DFT results

crystal & space group & theory & average volume per atom [Å³/atom] & experiment \\
\hline
CsAuS$_{2}$ & #127 & r²SCAN+rVV10 & 28.4 & - \\
Mg9Si5 & R32 & DFT-r2SCAN & 19.4 & - \\
BaTb2Mn2O7 & C2/m & r²SCAN+U & 12.7 & volume 12.66 Å³/atom (diffraction) \\
ZnIr$_5$Mg$_2$B$_2$ & P4/mbm, #127 & DFT-r2SCAN & 12.9 & - \\
Ir5Pd & Cmmm & DFT-r2SCAN & 14.3 & - \\
1T-chromium disulfide & - & r²SCAN+rVV10 & 17.2 & - \\
C$_{11}$H$_{18}$N$_{4}$O$_{5}$SZn & #2 & r²SCAN+rVV10 & 9.0 & - \\
Ag$_{12}$Te$_{6}$Se & #148 & DFT-r2SCAN & 23.6 & - \\
Ba$_{6}$Bi$_{3}$P & #14 & r²SCAN+rVV10 & 46.3 & - \\
Fr$_{3}$KH$_{4}$ & #65 & r²SCAN+rVV10 & 30.4 & - \\
Sr6Sn5N2 & Pmmn & DFT-r2SCAN & 29.8 & - \\
La$_{5}$Au$_{3}$ & #193 & DFT-r2SCAN & 30.1 & - \\
Nb3Mo3Al2 & R32 & DFT-r2SCAN & 16.2 & - \\
NiCuZnAl & #99 & DFT-r2SCAN & 12.2 & - \\
BaCaSn3 & Cmce & DFT-r2SCAN & 33.2 & volume 32.46 Å³/atom (293 K, diffraction) \\
LaPtAs & #194 & DFT-r2SCAN & 22.6 & - \\
Sc$_{4}$Mg$_{5}$Ni$_{2}$ & #10 & DFT-r2SCAN & 21.2 & - \\
Y$_{3}$AsSe$_{2}$ & #71 & DFT-r2SCAN & 24.2 & - \\
Ca2ScTaO6 & P21/m & DFT-r2SCAN & 12.2 & - \\
La2ZnTiO6 & P21/c & DFT-r2SCAN & 12.4 & volume 12.33 Å³/atom (diffraction) \\
C22H28Cd2Cl2N4O6 & P-1 & r²SCAN+rVV10 & 10.6 & - \\
Ta$_{5}$WRu$_{4}$ & #123 & DFT-r2SCAN & 16.0 & - \\
MgGa4Al & P-6m2 & DFT-r2SCAN & 18.3 & - \\
SmTl & #221 & DFT-r2SCAN & 28.2 & volume 28.09 Å³/atom (diffraction) \\
CePdGe & P63/mmc & DFT-r2SCAN & 21.8 & - \\
lithium aluminum tetrabromide & I-4, #82 & r²SCAN+rVV10 & 29.7 & - \\
Sr$_{3}$Ca$_{2}$Rh$_{2}$ & #12 & DFT-r2SCAN & 32.3 & - \\
LaZnSn & #187 & DFT-r2SCAN & 26.4 & - \\
Fe4Rh & R-3m & DFT-r2SCAN & 12.4 & - \\
CaAu$_{2}$Ga$_{4}$ & #62 & DFT-r2SCAN & 18.7 & - \\
Hf$_{4}$PtGa$_{3}$ & #25 & DFT-r2SCAN & 18.7 & - \\
CuPO$_{3}$ & #148 & DFT-r2SCAN & 15.4 & - \\